DFT results

Formula & Space group & Case & observed & Method & Remark & Calculated Eg^dir [eV] \\
\hline
trigonal ordered Sn0.25Si0.25Ge0.5 & P3m1 & +2.4% strain applied along the [1-100] axis & - & DFT-HSE06 & doubtful: the step to a band edge, which was taken from another method's bands, may not hold here & 0.241 \\
Li2ZrSeO6 & R-3 & on the lattice of Li2ZrTeO6 & - & DFT (LDA) & - & 2.095 \\
monoclinic Sn8S3Se3Te2 & Pm & -1.5% strain applied along the [100] axis & - & optB88-vdW & - & 0.601 \\
cubic ordered AlP0.5As0.5 & P213 & - & - & DFT-r2SCAN & - & 1.087 \\
monoclinic ordered Ge2.5Si0.5N4 & Pm & biaxially strained by -1% in the (100) plane & - & HSEsol & - & 4.059 \\
ScNbO4 & P-4m2 & at 6 GPa & ScNbO4 (monoclinic wolframite-type, P2/c) at ambient pressure: band gap = 4.8 eV (powder, UV-vis diffuse reflectance) & DFT-PBE & - & 2.275 \\
hexagonal ScTlS2 & P63/mmc & biaxially strained by -2% in the (10-10) plane & - & DFT-HSE06 & - & 2.401 \\
wurtzite AlAs & P63mc & - & AlAs (F-43m): smallest direct gap = 3.13 eV & GW (G0W0@LDA) & - & 2.279 \\